Calculated properties

At the vdW-DF-cx level, layered LiVO2 [R-3m] shows a volume of 8.5 Å³ per atom. According to G0W0 and the Wannier-Mott model, for the lowest exciton, which may be dark or indirect, alpha-Cd3P2 [P42/nmc] (on the r2SCAN structure) (remark: with the binding by the Wannier–Mott model) has a computed optical gap of 0.44 eV. As measured, it has a band gap of 0.55 eV (tetragonal, low (cryogenic) temperature). At the PBE0 level, layered perovskite Sr<sub>2</sub>RuO<sub>4</sub> shows a volume of 13.6 Å³ per atom. In the lab, it shows a volume of 13.75 Å³/atom (diffraction). At the HSEsol level, V<sub>6</sub>O<sub>13</sub> [C2/m, No. 12] shows a net moment of 0.21 μB per atom. According to r²SCANh, palmierite-type Sr<sub>3</sub>(PO<sub>4</sub>)<sub>2</sub> has a bulk modulus of 98 GPa. When it is measured, the bulk modulus is 89.5 GPa (powder, room-temperature synchrotron XRD in multianvil press to 20 GPa). At the RPBE level, PbFeO(BO<sub>3</sub>) [Pnma, No. 62] shows an isotropic shear modulus of 24.2 GPa, an isotropic Young's modulus of 61.1 GPa, an isotropic Poisson's ratio of 0.261, an elastic constant C11 of 33.6 GPa, an elastic constant C12 of 26.7 GPa and an elastic constant C13 of 39.9 GPa. At the HSE06 level, tetragonal KN<sub>3</sub> shows a lattice constant a of 6.160 Å and a lattice constant c of 7.178 Å. Experimentally, KN3 (I4/mcm) has a = 6.09, c = 7.056 Å (tetragonal, 298 K). At the PBE+D3 level, α-As shows a bulk modulus of 56 GPa. When it is measured, the bulk modulus is 63.1 GPa (298 K). According to BEEF-vdW, CeRu₂Si₂ [I4/mmm] has an isotropic shear modulus of 76.4 GPa, an isotropic Young's modulus of 194 GPa, an isotropic Poisson's ratio of 0.271, an elastic constant C11 of 243 GPa, an elastic constant C12 of 130 GPa and an elastic constant C13 of 82.1 GPa. Experimentally, CeRu2Si2 (I4/mmm) has a C11 of 214.5 GPa (tetragonal ThCr2Si2-type, 300 K, elastic constants reported in earlier work), a C12 of 67 GPa (tetragonal ThCr2Si2-type, 300 K, elastic constants reported in earlier work) and a C13 of 80.6 GPa (tetragonal ThCr2Si2-type, 300 K, elastic constants reported in earlier work). According to PBE0, double perovskite AgTlCs₂Br₆ has a computed band gap of 0.78 eV. Measurements on it find a band gap of 0.95 eV. At the optB88-vdW level, kesterite Cu<sub>2</sub>ZnSnS<sub>4</sub> shows a lattice constant a of 5.468 Å and a lattice constant c of 10.926 Å. Measurements on it find a = 5.436 Å (tetragonal). According to HSE06+D3, Cs<sub>2</sub>SnP<sub>2</sub>Se<sub>6</sub> [P2<sub>1</sub>/c, No. 14] has a computed band gap of 2.76 eV. Experimentally, it has a band gap of 2.06 eV (monoclinic). At the GGA-PBE level, fct FePt shows a spin moment of Fe of 2.98 μB. In experiments on it, the ordered moment is 2.8 μB (for Fe, by neutron diffraction, on a bulk sample). At the optB86b-vdW level, face-centered cubic Pt shows a volume of 15.4 Å³ per atom. When it is measured, the volume is 15.09 Å³/atom (diffraction). At the r²SCAN+rVV10 level, KV4O10 [Cmcm] shows a volume of 13.0 Å³ per atom. Experimentally, it has a volume of 13.26 Å³/atom (diffraction). According to GGA-PBE, ErFeO<sub>3</sub> [Pnma, No. 62] (remark: of the electrons alone, at long wavelengths) has a refractive index of 3.45 and a birefringence of 0.233. According to G0W0 from r²SCAN, plus r²SCAN's shift by spin-orbit coupling, Tl2TeBr6 [P4/mnc] (on the r2SCAN+rVV10 structure) has a computed band gap of 3.07 eV. In experiments on Tl2TeBr6 (P4/mnc), the optical gap is 2.06 eV (optical). According to GGA-PBE, In [I4/mmm, No. 139] has an elastic constant C33 of 38.9 GPa, an elastic constant C44 of 5.5 GPa and an elastic constant C66 of 3.1 GPa. In experiments on it, the C33 is 44.4 GPa (single crystal, 293 K), the C44 is 6.46 GPa (single crystal) and the C66 is 12.07 GPa (tetragonal, single crystal, 300 K, adiabatic). According to r²SCANh, LiCrGe<sub>2</sub>O<sub>6</sub> pyroxene has a bulk modulus of 113 GPa. According to GGA-PBE, antifluorite Mg<sub>2</sub>Ge has a lattice constant a of 6.415 Å. In the lab, it shows a = 6.38 Å (300 K). According to LC-ωPBE, Ba<sub>6</sub>Al<sub>4</sub>(B<sub>6</sub>O<sub>13</sub>)(B<sub>6</sub>O<sub>14</sub>)(BO<sub>3</sub>)<sub>2</sub> [P-1, No. 2] (on the r2SCAN structure) has a computed least direct gap of 11.84 eV. At the CAM-B3LYP level, P-phase NaNbO<sub>3</sub> (on the r2SCAN structure) shows a computed band gap of 6.99 eV. In experiments on NaNbO3 (Pbcm), the band gap is 3.4 eV (approximate typical value). According to vdW-DF2, NdVO4 [I41/amd] has a volume of 15.4 Å³ per atom. Experiment gives it a volume of 14.39 Å³/atom (diffraction). According to PBE0, LBO (LiB<sub>3</sub>O<sub>5</sub>) [Pna2<sub>1</sub>, No. 33] has an energy of formation of -2.52 eV per atom. Experimentally, it has a formation enthalpy of -2.683 eV/atom (polycrystal, 298 K, solution calorimetry). At the AM05 level, thio-LISICON Li<sub>4</sub>GeS<sub>4</sub> shows a computed band gap of 2.53 eV. Experimentally, it has a band gap of 4.13 eV (orthorhombic). At the LAK level, thiospinel CuRh<sub>2</sub>S<sub>4</sub> shows an energy of formation of -0.61 eV per atom. According to optB88-vdW, magnetite (Fe3O4) [Fd-3m] has a lattice constant a of 8.358 Å. In the lab, it shows a = 8.394 Å (magnetite, natural mineral from schist). At the vdW-DF2 level, β-MnB shows an energy of formation of -0.33 eV per atom. Experiment gives it a formation enthalpy of -75.3 kJ/mol (298 K). According to optB86b-vdW, BaSO4 [Pnma] has an isotropic shear modulus of 20.9 GPa, an isotropic Young's modulus of 56.2 GPa, an isotropic Poisson's ratio of 0.342, an elastic constant C11 of 97.9 GPa, an elastic constant C12 of 53.9 GPa and an elastic constant C13 of 34.9 GPa. Measurements on it find a shear modulus of 22 GPa (barite), a Young's modulus of 57.8 GPa (barite, polycrystal, natural massive barite) and a Poisson's ratio of 0.318 (295 K, Voigt-Reuss-Hill average of measured elastic constants). At the revTPSS level, orthorhombic LaGaO<sub>3</sub> shows a volume of 11.9 Å³ per atom. Measurements on it find a volume of 11.74 Å³/atom (diffraction). According to r²SCAN+rVV10, La<sub>2</sub>ZrS<sub>5</sub> [Pnma, No. 62] has a lattice constant a of 11.498 Å, a lattice constant b of 8.225 Å and a lattice constant c of 7.402 Å. Experimentally, it has a = 11.478, b = 8.201, c = 7.38 Å (100 K, diffraction, on the paper's own axes). At the B3LYP level, Sr2InNbO6 [P21/c] shows a static permittivity of 28.0. Measurements on Sr2InNbO6 (phase not stated) find a static permittivity of 26 (ceramic, microwave frequency).